First-principles data

[GGA-PBE] cubic Mg2Sn (remark: without LO-TO splitting): highest zone-center phonon frequency = 210 cm-1; vs observed: highest zone-centre phonon 221 cm⁻¹ (antifluorite, ceramic, 300 K, Raman spectroscopy)
[GGA-PBEsol] ScGa2AlN4 (space group P-42m), at 4 GPa (remark: without LO-TO splitting): highest zone-center phonon frequency = 708 cm-1
[GGA-PBE] Mg3P2 (space group Pn-3m) (remark: without LO-TO splitting): highest zone-center phonon frequency = 377 cm-1
[SevenNet-0 (machine-learned potential)] ordered Zn0.5Hg0.5Se0.25Te0.75 (space group Pm) (remark: without LO-TO splitting): highest zone-center phonon frequency = 162 cm-1
[GGA-PBE] zincblende CdS (space group F-43m), pressure: 3 GPa (remark: without LO-TO splitting): highest zone-center phonon frequency = 239 cm-1; vs observed: CdS (F-43m): highest zone-centre phonon 246 cm⁻¹ (film, 4.1 nm, 100 K, in situ resonant Raman)
[LDA] hexagonal GaN (remark: without LO-TO splitting): highest zone-center phonon frequency = 698 cm-1; vs observed: highest zone-centre phonon 692 cm⁻¹ (300 K, inelastic x-ray scattering)
[GGA-PBEsol] MnCoSe (space group F-43m), using the MnCoTe cell parameters (remark: without LO-TO splitting): highest zone-center phonon frequency = 190 cm-1
[GGA-PBEsol] CdZnS2 (space group P63mc), +2% biaxial strain in the (10-10) plane, other dimensions held (remark: without LO-TO splitting): highest zone-center phonon frequency = 319 cm-1
[MACE-MPA-0+D3(BJ) (machine-learned potential)] Zn3InScO6 (space group R3m) (remark: without LO-TO splitting): highest zone-center phonon frequency = 707 cm-1
[PET-MAD-S 1.6 (machine-learned potential)] AlN (space group P63/mmc), uniaxial [11-20] strain of +1.5%, laterally clamped (remark: without LO-TO splitting): highest zone-center phonon frequency = 780 cm-1; vs observed: AlN (F-43m): highest zone-centre phonon 646 cm⁻¹ (film, infrared spectroscopic ellipsometry)
[r2SCAN+rVV10] rocksalt NaBr (space group Fm-3m), biaxially strained by +2.4% in the (001) plane, cell otherwise fixed (remark: doubtful; without LO-TO splitting): highest zone-center phonon frequency = 186 cm-1; vs observed: NaBr (Fm-3m): highest zone-centre phonon 135 cm⁻¹ (film, far-infrared transmission)
[LDA] CoF2 (space group P42/mnm), +0.8% biaxial strain in the (001) plane (remark: without LO-TO splitting): highest zone-center phonon frequency = 480 cm-1
[PET-OMat-S (machine-learned potential)] SnZnTe2 (space group P63mc) (remark: without LO-TO splitting): highest zone-center phonon frequency = 176 cm-1
[MACE-MPA-0 (machine-learned potential)] LaRu3Si2 (space group P6/mmm), +3% [0001] uniaxial strain (remark: without LO-TO splitting): highest zone-center phonon frequency = 363 cm-1
[GGA-PBE] CuIn4 (space group Ccce) (remark: without LO-TO splitting): highest zone-center phonon frequency = 161 cm-1
[GFN1-xTB (tight binding)] TiO2 (space group P3221), +0.8% (0001) biaxial strain (remark: without LO-TO splitting): highest zone-center phonon frequency = 832 cm-1; vs observed: unstrained TiO2 (rutile, P42/mnm): highest zone-centre phonon 826 cm⁻¹ (Raman)
[PET-OMat-S (machine-learned potential)] AlHf2NbO8 (space group I-4) (remark: without LO-TO splitting): highest zone-center phonon frequency = 781 cm-1
[r²SCAN] Sr2TiNbO6 (space group P4/mmm), biaxially strained by +3% in the (001) plane, cell otherwise fixed (remark: without LO-TO splitting): highest zone-center phonon frequency = 625 cm-1
[GFN1-xTB (tight binding)] Al5PAs4 (space group I-4m2) (remark: without LO-TO splitting): highest zone-center phonon frequency = 411 cm-1
[r²SCAN] half-Heusler TiCoSb (space group F-43m), +1.2% uniaxial strain along [110] (remark: without LO-TO splitting): highest zone-center phonon frequency = 260 cm-1; vs observed: unstrained TiCoSb (half-Heusler, F-43m): highest zone-centre phonon 264 cm⁻¹ (300 K, Raman spectroscopy)
[SevenNet-l3i5 (machine-learned potential)] CoPdPt2Ni4 (space group Pmmm) (remark: without LO-TO splitting): highest zone-center phonon frequency = 260 cm-1
[SevenNet-0 (machine-learned potential)] ZrWN2 (space group P3m1) (remark: without LO-TO splitting): highest zone-center phonon frequency = 714 cm-1
[PET-OMat-S (machine-learned potential)] MgCdNF (space group P3m1), +3% (0001) biaxial strain (remark: without LO-TO splitting): highest zone-center phonon frequency = 529 cm-1
[GGA-PBE] CaCdZnS3 (space group P3m1), +2% (0001) biaxial strain (remark: without LO-TO splitting): highest zone-center phonon frequency = 321 cm-1